Formula  Symmetry  System  Method  Mean atomic volume [Å³ per atom]  observed
barium tetrafluorostannate (BaSnF4)  No. 129  uniaxial strain ε = +2% along [110]  PET-OMat-S+D3(BJ) (machine-learned potential)  17.5  -
CuAu-I-type MnNi  -  external pressure of 9 GPa  PET-OMat-S (machine-learned potential)  10.4  MnNi (P4/mmm) at ambient pressure: volume 11.89 Å³/atom (diffraction)
Sn$_{3}$GeSi$_{2}$N$_{8}$  No. 6  -1% uniaxial strain parallel to [001]  PBE  13.8  -
HfTe$_{2}$  No. 164  (0001)-plane biaxial strain: +1.2%  PBE+D3(BJ)  29.1  -
TiAl$_{2}$  No. 65  -  RPBE  16.2  volume 16.09 Å³/atom (diffraction)
Ir$_{7}$Pt  No. 65  (010)-plane biaxial strain: -2.4%  vdW-DF-C09  13.9  -
In$_{5}$GaSe$_{5}$S  No. 156  -  PBEsol+D3  26.6  -
cubic K$_{3}$ScF$_{6}$  -  -  PET-OMat-S (machine-learned potential)  18.8  -
vacancy-ordered double perovskite Cs2SnCl6  Fm-3m  -  PBEsol  30.8  volume 30.78 Å³/atom (diffraction)
ZrTa2C3  P21/m  -0.5% uniaxial strain along [001]  PBEsol  11.4  -
SiZrO$_{4}$  No. 65  -  SevenNet-0 (machine-learned potential)  10.5  SiZrO4 (I41/amd): volume 10.95 Å³/atom (diffraction)
cubic LaAlO$_{3}$  No. 221  (111)-plane biaxial strain: +4.5%  LAK  11.9  unstrained LaAlO3 (Pm-3m): volume 11.08 Å³/atom (diffraction)
Sr2MgReO6  Fm-3m  at 10 GPa  PBE  11.9  Sr2MgReO6 (I4/mmm) at ambient pressure: volume 12.30 Å³/atom (diffraction)
HfTiMoN$_{3}$  No. 156  -  RPBE  10.7  -
WMoSe$_{4}$  No. 187  -  PBE+U+D3(BJ)  19.8  -
Ni$_{3}$Pb$_{2}$  No. 166  -  EAM (force field)  18.6  -
RuCo$_{2}$Ni$_{2}$Si$_{10}$  No. 107  (001)-plane biaxial strain: -2.25%  PBEsol  12.9  -
Au$_{8}$SbAs$_{3}$  No. 38  -  PBE  20.1  -
HfZr$_{4}$CN$_{4}$  No. 160  (0001)-plane biaxial strain: -1.5%  PET-MAD-S 1.6 (machine-learned potential)  12.0  -
K$_{3}$TaNb$_{2}$O$_{9}$  No. 65  -0.5% uniaxial strain parallel to [010]  PBEsol  12.7  -
PdNi$_{6}$Al  No. 123  (001)-plane biaxial strain: -1.6%  PET-OMat-S (machine-learned potential)  11.5  -
zinc-blende GaN  No. 216  -  PET-OMat-S (machine-learned potential)  11.8  GaN (P63mc): volume 11.52 Å³/atom (diffraction)
Cs2LiVO4  Cmc21  -1% biaxial strain in the (001) plane  SevenNet-l3i5 (machine-learned potential)  19.7  unstrained Cs2LiVO4 (Cmc21): volume 19.02 Å³/atom (diffraction)
In$_{2}$PAs  No. 115  -  r2SCAN  27.1  -